HSE06 hybrid DFT predicts that orthorhombic CoPtSi2Zr in F222 has a computed band gap of 0.00 eV.
r2SCAN meta-GGA predicts that the La-Ag-Au-In compound La$_{2}$AgAuIn$_{4}$ in Amm2 has a density of states within about 0.2 eV of the Fermi level of 0.433 states/eV per atom.
PET-OMat-S (machine-learned potential) gives Cu$_{2}$CdGeS$_{3}$Se in Cm a bulk modulus of 65 GPa.
B1WC gives C$_{2}$H$_{6}$N$_{10}$O$_{2}$ in P-1 (biaxially strained by -1% in the (001) plane) a computed band gap of 4.69 eV.
DFT-LDA predicts that the Ti-Ru compound Ti$_{3}$Ru in P4/mmm has a density of states within about 0.2 eV of the Fermi level of 1.221 states/eV per atom, a mean Fermi velocity of 2.955 10⁵ m/s and an energy relative to the Immm structure of 46.69 meV/atom.
HSE06 hybrid DFT predicts that the W-Pt-Al compound W$_{2}$PtAl$_{3}$ in R-3m has a volume of 14.6 Å³ per atom.
r2SCAN+SOC gives Pt3Ag7 in C2/m a density of states within about 0.2 eV of the Fermi level of 0.357 states/eV per atom.
r2SCAN meta-GGA predicts that FePd2PtNi4 in Pmmm has a density of states within about 0.2 eV of the Fermi level of 0.942 states/eV per atom, a spin polarisation near the Fermi level of -69.04 %, a shear modulus (Hill average) of 84.28 GPa, a Young's modulus (Hill average) of 222.5 GPa, a largest spin moment on one atom of 3.314 μB and a Poisson's ratio (Hill average) of 0.320.
In experiments on In0.5Al0.5P (alloy, F-43m), the refractive index is 2.9251 (film, at 1735.21 nm, spectroscopic ellipsometry at 1.735 µm). DFT (PBEsol) gives ordered In$_{0.5}$Al$_{0.5}$P in P3m1 a lowest optical phonon at the zone centre (negative if imaginary) of 44.37 cm⁻¹, a mean electronic relative permittivity of 9.424 and a long-wavelength refractive index (mean over directions) of 3.070.
r2SCAN meta-GGA predicts that the Ca-Au-Cu compound Ca$_{4}$AuCu$_{3}$ in Pmm2 has a lattice constant a of 4.134 Å, a lattice constant b of 4.329 Å, a lattice constant c of 10.80 Å, a density of 4.708 g/cm³ and a mean distance to the nearest neighbour of 2.785 Å.
vdW-DF2 predicts that cadmium nitride (Cd$_{4}$N$_{3}$) in I4/mmm has a density of states within about 0.2 eV of the Fermi level of 0.386 states/eV per atom.
MGGAC gives CuAsO$_{4}$ in C2/m (remark: doubtful) a mean electron mass of 4.84 electron masses.